r2SCAN shifted to the HSE06 gap run on rhombohedral Ag3NSeO3 (space group #161) finished: n(E ⊥ c) at 589 nm = 2.35, refractive index along the c axis at 589 nm = 2.32
r2SCAN shifted to the HSE06 gap run on rhombohedral K2RuTe3O12 (space group #166) finished: n(E ⊥ c) at 589 nm = 2.06, refractive index along the c axis at 589 nm = 2.35
r2SCAN shifted to the HSE06 gap run on orthorhombic AuTaS3 (space group #62) finished: index of refraction for a-polarized light (589 nm) = 2.93, b-axis refractive index at 589 nm = 3.16, refractive index along the c axis at 589 nm = 3.59
r2SCAN shifted to the HSE06 gap run on tetragonal BaAu2F8 (space group #82) finished: n(E ⊥ c) at 589 nm = 1.71, refractive index along the c axis at 589 nm = 1.58
r2SCAN shifted to the HSE06 gap run on orthorhombic CeRhSe3 (space group #62) finished: index of refraction for a-polarized light (589 nm) = 3.98, b-axis refractive index at 589 nm = 3.95, refractive index along the c axis at 589 nm = 3.48
r2SCAN shifted to the HSE06 gap run on rhombohedral Na4TaNb3N8 (space group #166) finished: n(E ⊥ c) at 589 nm = 3.76, refractive index along the c axis at 589 nm = 2.60
r2SCAN+U shifted to the HSE06 gap run on Li3FeV(PO4)2F2 (space group P-1) finished: n(589 nm) at 13° from c = 1.65, refractive index at 589 nm for light polarized at 37° to b = 1.72, n (λ = 589 nm, E at 39° to a) = 1.79
r2SCAN+rVV10 shifted to the HSE06 gap run on triclinic C34H18O20Sr5 (space group #2) finished: refractive index at 589 nm for light polarized at 22° to b = 1.67, n (λ = 589 nm, E at 37° to a) = 1.80, refractive index at 589 nm approximately along c* = 1.89
r2SCAN shifted to the HSE06 gap run on tetragonal RbMgH2F (space group #123) finished: n(E ⊥ c) at 589 nm = 1.72, refractive index along the c axis at 589 nm = 1.63
r2SCAN shifted to the HSE06 gap run on orthorhombic LaZr2F11 (space group #72) finished: index of refraction for a-polarized light (589 nm) = 1.51, b-axis refractive index at 589 nm = 1.52, refractive index along the c axis at 589 nm = 1.50
r2SCAN+rVV10 shifted to the HSE06 gap run on rhombohedral KLaS2 (space group #166) finished: n(E ⊥ c) at 589 nm = 2.28, refractive index along the c axis at 589 nm = 2.14
r2SCAN+rVV10 shifted to the HSE06 gap run on orthorhombic Ag2CuIBr2 (space group #36) finished: index of refraction for a-polarized light (589 nm) = 2.21, b-axis refractive index at 589 nm = 2.25, refractive index along the c axis at 589 nm = 2.29
r2SCAN+rVV10 shifted to the HSE06 gap run on C10H16O5 (space group P21) finished: n(589 nm) at 20° from c = 1.60, n (λ = 589 nm, E at 21° to a) = 1.66, b-axis refractive index at 589 nm = 1.66
r2SCAN shifted to the HSE06 gap run on tetragonal RhNbO4 (space group #109) finished: n(E ⊥ c) at 589 nm = 2.87, refractive index along the c axis at 589 nm = 2.91
r2SCAN shifted to the HSE06 gap run on Sc11Sb3O24 (space group P1) finished: n(589 nm) at 29° from c = 2.03, n (λ = 589 nm, E at 31° to a) = 2.05, refractive index at 589 nm for light polarized at 45° to b = 2.06
r2SCAN shifted to the HSE06 gap run on α-cristobalite GaPO4 finished: index of refraction for a-polarized light (589 nm) = 1.56, b-axis refractive index at 589 nm = 1.55, refractive index along the c axis at 589 nm = 1.57 [measured: GaPO4 (P3121): refractive index = 1.599 (single crystal, in the basal plane), refractive index = 1.611 (single crystal, along c)]
r2SCAN+rVV10 shifted to the HSE06 gap run on KGeSe3 (space group P-1) finished: n(589 nm) at 7° from c = 2.56, refractive index at 589 nm for light polarized at 19° to b = 2.70, n (λ = 589 nm, E at 43° to a) = 3.39
r2SCAN+U shifted to the HSE06 gap run on trigonal MnInMoF6 (space group #163) finished: n(E ⊥ c) at 589 nm = 1.70, refractive index along the c axis at 589 nm = 1.67
r2SCAN+rVV10 shifted to the HSE06 gap run on monoclinic Cs2SiSeS2 (space group #12) finished: b-axis refractive index at 589 nm = 1.92, n(589 nm) nearly ⊥ bc = 2.03, n(589 nm) at 6° from c = 2.06
r2SCAN shifted to the HSE06 gap run on tetragonal Li2CePN (space group #140) finished: n(E ⊥ c) at 589 nm = 3.42, refractive index along the c axis at 589 nm = 4.12
r2SCAN+rVV10 shifted to the HSE06 gap run on monoclinic Rb2CaCe2S6 (space group #12) finished: index of refraction at 589 nm for light polarized perpendicular to the ab-plane = 2.17, b-axis refractive index at 589 nm = 2.51, index of refraction for a-polarized light (589 nm) = 2.52
r2SCAN shifted to the HSE06 gap with spin–orbit coupling run on YAt2Br (space group C2/m) finished: n(589 nm) at 42° from c = 2.21, b-axis refractive index at 589 nm = 2.25, n (λ = 589 nm, E at 23° to a) = 2.38
r2SCAN+rVV10 shifted to the HSE06 gap run on monoclinic RbBaNbSe4 (space group #11) finished: refractive index at 589 nm approximately along c* = 2.48, n (λ = 589 nm, E at 9° to a) = 2.60, b-axis refractive index at 589 nm = 2.62
r2SCAN+U shifted to the HSE06 gap run on rhombohedral Na3Co(NO2)6 (space group #148) finished: n(E ⊥ c) at 589 nm = 1.78, refractive index along the c axis at 589 nm = 2.06 [measured: Na3Co(NO2)6 (phase not stated): refractive index = 1.787]